Formula & Space group & Case & Method & Remark & Result & experiment \\
\hline
cubic diamond (C) & - & - & LDA & - & reciprocal of the direction-averaged inverse hole effective mass 0.344 m_e & hole mass 0.75 m_e (diamond, Hall effective mass) \\
zinc-blende CdS & F$\bar{4}$3m, No. 216 & at 8 GPa & PBE & - & reciprocal of the direction-averaged inverse hole effective mass 0.307 m_e & CdS (wurtzite, zincblende) at ambient pressure: hole mass 0.8 m_e (300 K) \\
thiogallate-type CdAl$_2$S$_4$ & - & - & PBEsol & doubtful & reciprocal of the direction-averaged inverse hole effective mass 2.006 m_e & - \\
cubic CdTe & - & +1.2% isotropic strain within the (001) plane & PW91 & - & reciprocal of the direction-averaged inverse hole effective mass 0.138 m_e & unstrained CdTe (F-43m): hole mass 0.72 mₑ (of the heavy hole) \\
AlBP2 & P3m1 & -0.5% biaxial strain in the (11-20) plane & r²SCAN & - & reciprocal of the direction-averaged inverse hole effective mass 0.414 m_e & - \\
Be1 Te1 & F$\bar{4}$3m, No. 216 & - & RPBE+D3 & - & reciprocal of the direction-averaged inverse hole effective mass 0.272 m_e & - \\
hexagonal Na$_3$Sb & P6$_3$/mmc, No. 194 & - & BLYP+D3(BJ) & - & reciprocal of the direction-averaged inverse hole effective mass 0.294 m_e & - \\
Si5 Sn1 & I$\bar{4}$m2, No. 119 & - & PBE & - & reciprocal of the direction-averaged inverse hole effective mass 0.180 m_e; Hill shear modulus 50.62 GPa; Young's modulus E in the Hill approximation 124.2 GPa; C11 149.8 GPa; C12 28.37 GPa & - \\
S1 Sr1 & Fm$\bar{3}$m, No. 225 & in the CaS lattice & PBE & - & reciprocal of the direction-averaged inverse hole effective mass 0.457 m_e & - \\
ScYGaN3 & P3m1 & on the lattice of ScInGaN3 & PBE & - & reciprocal of the direction-averaged inverse hole effective mass 0.619 m_e & - \\
cuprite Cu$_2$O & - & +0.5% isotropic strain within the (001) plane & PBEsol & - & reciprocal of the direction-averaged inverse hole effective mass 0.348 m_e; strain energy E$_s$ 0.083 meV atom⁻¹; ⟨σ$_∥$⟩ (tension positive) 0.216 GPa & unstrained Cu2O (Pn-3m): hole mass 0.56 m_e \\
rutile SnO2 & P42/mnm & +0.75% biaxial strain in the (001) plane & AM05 & doubtful: the gap is so narrow that the bands may be inverted & reciprocal of the direction-averaged inverse hole effective mass 1.480 m_e & - \\
rock-salt RbI & Fm$\bar{3}$m, No. 225 & at 1 GPa & GLLB-SC & - & reciprocal of the direction-averaged inverse hole effective mass 1.132 m_e & - \\
layered LiCoO2 & R-3m & at 15 GPa & r²SCAN & doubtful & reciprocal of the direction-averaged inverse hole effective mass 3.120 m_e & - \\
Mg1 O2 Zn1 & P$\bar{6}$m2, No. 187 & -2% isotropic strain within the (0001) plane & optB88-vdW & - & reciprocal of the direction-averaged inverse hole effective mass 1.024 m_e; strain energy E$_s$ 8.572 meV atom⁻¹; ⟨σ$_∥$⟩ (tension positive) -5.936 GPa & - \\
ScInN2 & P4/mmm & - & PBEsol & doubtful & reciprocal of the direction-averaged inverse hole effective mass 0.506 m_e & - \\
Li1 Rb1 S1 & P4/nmm, No. 129 & - & r²SCAN & - & reciprocal of the direction-averaged inverse hole effective mass 1.107 m_e & - \\
Hg1 I4 Na2 & P$\bar{4}$2m, No. 111 & - & PBEsol+D3(BJ) & - & reciprocal of the direction-averaged inverse hole effective mass 1.032 m_e & - \\
beta-SiC & - & -2% [110] uniaxial strain & PBE+D3(BJ) & doubtful & reciprocal of the direction-averaged inverse hole effective mass 0.521 m_e & unstrained SiC (3C, F-43m): hole mass 0.45 m_e \\
Ca2ZnP2 & I4/mmm & - & TASK & - & reciprocal of the direction-averaged inverse hole effective mass 0.461 m_e & - \\
ScGaAlN3 & I4mm & +4.5% shear strain between [110] and [001] & PBEsol & - & reciprocal of the direction-averaged inverse hole effective mass 0.331 m_e; strain energy E$_s$ 12.05 meV atom⁻¹; shear stress 8.782 GPa & - \\
zinc-blende InP & - & +0.75% isotropic strain within the (001) plane & RPBE & - & reciprocal of the direction-averaged inverse hole effective mass 0.077 m_e; strain energy E$_s$ 0.668 meV atom⁻¹; ⟨σ$_∥$⟩ (tension positive) 0.585 GPa & unstrained InP (F-43m): hole mass 0.64 m_e (density-of-states) \\
ScAlN2 & R-3m & +0.8% biaxial strain in the (0001) plane & GLLB-SC & - & reciprocal of the direction-averaged inverse hole effective mass 0.581 m_e & - \\
rutile GeO2 & P42/mnm & at 3 GPa & PBEsol & - & reciprocal of the direction-averaged inverse hole effective mass 1.251 m_e; Hill shear modulus 133.1 GPa; Young's modulus E in the Hill approximation 338.2 GPa; C11 305.5 GPa; C12 195.8 GPa & GeO2 (P42/mnm) at ambient pressure: C11 337.2 GPa (single crystal, ultrasonics), C12 188.2 GPa (single crystal, ultrasonics); GeO2 (tetragonal, P42/mnm) at ambient pressure: shear modulus 150 GPa (isotropic average), Young's modulus 378 GPa (isotropic average) \\